Q: What does CHGNet 0.3.0 (machine-learned potential) give for auricupride (AuCu3) (+3% axial strain in the [001] direction)?
A: The average volume per atom is 13.5 Å^3/atom.
Experiment gives unstrained AuCu3 (Pm-3m) a volume of 13.08 Å³/atom (diffraction).

Q: What does PBE give for 2H-gallium(III) antimonide (initial space group Cmc21)?
A: The ΔH_f is -0.15 eV atom⁻¹.
Experiment gives GaSb (zincblende, F-43m) a formation enthalpy of -44 kJ/mol (298 K).

Q: What does GW (G₀W₀@PBE) give for orthorhombic Ga2Al2SbAs3 (Fmm2) (at p = 4 GPa)?
A: The calculated bandgap is 1.40 eV.

Task: estimate the PBEsol result for trigonal ordered Ge0.2Si0.8C (P3m1).
Answer: density ρ 3.819 g/cm³, ⟨d_NN⟩ 1.895 Å, lattice parameter a 3.109 Å, lattice parameter c 12.72 Å and Ge-site bond length averaged over the 4 nearest neighbours 1.942 Å

Task: estimate the PET-OMat-S+D3(BJ) (machine-learned potential) result for InGa3Se4 (P3m1).
Answer: ΔH_f -0.52 eV atom⁻¹

Task: estimate the PBEsol+D3(BJ) result for kesterite copper zinc tin selenide (I-4) (shear strain of +1.12% between the [110] and [001] directions).
Answer: calculated bandgap 0.00 eV
Measurements on unstrained Cu2ZnSnSe4 (kesterite, I-4) find a band gap of 1.05 eV (direct, at zone centre, diffuse reflectance and transmission).

Q: What does PBE give for Mg5ZnO6 (C2/m) (+0.75% biaxial strain in the (010) plane)?
A: The longest O bond length in the first coordination shell is 2.176 Å and the out-of-plane strain normal to (010) is -0.348 %.

Q: What does r²SCAN give for TiO2(B) (C2/m)?
A: The directionally averaged hole effective mass (harmonic mean) is 3.715 m0.
Experiment gives TiO2 (anatase, I41/amd) a hole mass of 0.8 m_e.